Simulation summary

A sheet of rhombohedral MnBiSbTe4 [#160] (2 layers) was studied in LDA (remark: doubtful), where its conduction band minimum below the vacuum level equals 4.26 eV.

Within rev-vdW-DF2, a sheet of WMoO6 [Pm] (2 layers) (remark: doubtful) is found to have a conduction band minimum below the vacuum level of 8.37 eV.

Within BLYP, the (010) surface of wolframite InTaO4 [P2/c] (11.6 Å film) is found to have a conduction band minimum below the vacuum level of 3.58 eV.

Within vdW-DF-cx, the (110) face of α-Li2O (13.1 Å film) is found to have a conduction band minimum below the vacuum level of 1.13 eV.

Within GGA-PBE, the (11-20) face of rhombohedral Ga2Al2C3 [#166] (6.7 Å film) is found to have a conduction band minimum below the vacuum level of 3.62 eV.

Within LDA, the (11-20) surface of AgInTe2 [R3m] (9.3 Å film) is found to have a conduction band minimum below the vacuum level of 4.70 eV.

Within HSE06@PBE, a sheet of trigonal SiH [#164] (2 layers) is found to have a conduction band minimum below the vacuum level of 2.68 eV.

Within GGA-PBEsol, the (100) face of orthorhombic In2Al3P4As [#44] (6.0 Å film) is found to have a conduction band minimum below the vacuum level of 4.96 eV.

Within LDA, the (110) face of cubic BAs (11.9 Å film) is found to have a conduction band minimum below the vacuum level of 5.10 eV.

Measurements on the (110) surface of ZnS (F-43m) find an electron affinity of 3.8 eV ((110) face, photoemission ionisation energy minus band gap). The (110) face of sphalerite (ZnS) (9.5 Å film) was studied in rev-vdW-DF2, where its conduction band minimum below the vacuum level equals 3.91 eV.

Within HSE, the (010) face of orthorhombic Al3AsSb2 [#44] (19.1 Å film) is found to have a conduction band minimum below the vacuum level of 4.04 eV.

The (11-20) face of rhombohedral ordered Cd0.5Zn0.5Se [#160] (8.3 Å film) was studied in r²SCAN, where its conduction band minimum below the vacuum level equals 3.97 eV.

Within r²SCAN, the (010) face of orthorhombic AlNbO4 [#60] (5.6 Å film) is found to have a conduction band minimum below the vacuum level of 3.41 eV.

A sheet of Bi2InSbTe3Se3 was studied in GGA-PBE, where its conduction band minimum below the vacuum level equals 4.73 eV.

The (110) face of tetragonal ordered Sc0.5Al0.5N [#123] (4.3 Å film) was studied in GGA-PBE, where its conduction band minimum below the vacuum level equals 2.52 eV.

Within GGA-PBE, the (001) surface of rock-salt CsCl [Fm-3m] (6.9 Å film) is found to have a conduction band minimum below the vacuum level of 1.12 eV.

Within r²SCAN, the (010) surface of Sn2Sb2Se5 [Cm] (5.9 Å film) is found to have a conduction band minimum below the vacuum level of 3.60 eV.

Within LDA, a sheet of As2SSe2 [Cm] (2 layers) (remark: doubtful) is found to have a conduction band minimum below the vacuum level of 4.35 eV.

The (010) surface of InGaPAs [Cm] (4.1 Å film) was studied in GGA-PBEsol, where its conduction band minimum below the vacuum level equals 3.68 eV.

A (10-10) film of ZnTe (about 7 Å thick) was studied in HSE06@PBE, where its conduction band minimum below the vacuum level equals 3.04 eV.

The (11-20) face of rhombohedral ordered InP0.5As0.5 [#160] (6.4 Å film) was studied in r²SCAN, where its conduction band minimum below the vacuum level equals 4.42 eV.

Within HSE06@PBE, the (110) face of zinc-blende SnC (7.1 Å film, hydrogen-capped) is found to have a conduction band minimum below the vacuum level of 2.12 eV.

The (11-20) face of trigonal ordered CdSe0.5Te0.5 [#156] (8.9 Å film) was studied in HSE06@PBE, where its conduction band minimum below the vacuum level equals 3.87 eV.

Within PBE+D3, the (001) face of monoclinic AgP2 [#14] (10.9 Å film) is found to have a conduction band minimum below the vacuum level of 5.11 eV.

Within GGA-PBE, the (010) face of monoclinic Si2CGe [#8] (8.6 Å film) is found to have a conduction band minimum below the vacuum level of 4.78 eV.

Experiment gives ZrO2 (phase not stated) an electron affinity of 2.5 eV. The (100) face of tetragonal ZrO2 [#137] (12.7 Å film) was studied in GGA-PBE, where its conduction band minimum below the vacuum level equals 2.23 eV.

The (001) surface of scheelite-type NaO4I [I41/a] (8.8 Å film) was studied in GGA-PBEsol, where its conduction band minimum below the vacuum level equals 6.07 eV.

Within LDA, a sheet of monoclinic Ti2AsPCl2 [#6] (1 layer) (remark: doubtful) is found to have a conduction band minimum below the vacuum level of 4.73 eV.

Within GGA-PBEsol, the (001) face of rutile GeO2 (5.8 Å film) is found to have a conduction band minimum below the vacuum level of 5.93 eV.

Within GGA-PBEsol, a sheet of MoSSe (remark: doubtful) is found to have a conduction band minimum below the vacuum level of 3.94 eV.

A (11-20) film of Ga2AlAs3 (about 8 Å thick ({110} on the underlying cubic axes)) was studied in HSE06@PBE, where its conduction band minimum below the vacuum level equals 3.83 eV.

The (11-20) face of trigonal ordered Ga0.5Al0.5N [#156] (4.7 Å film) was studied in PBE+D3(BJ), where its conduction band minimum below the vacuum level equals 3.78 eV.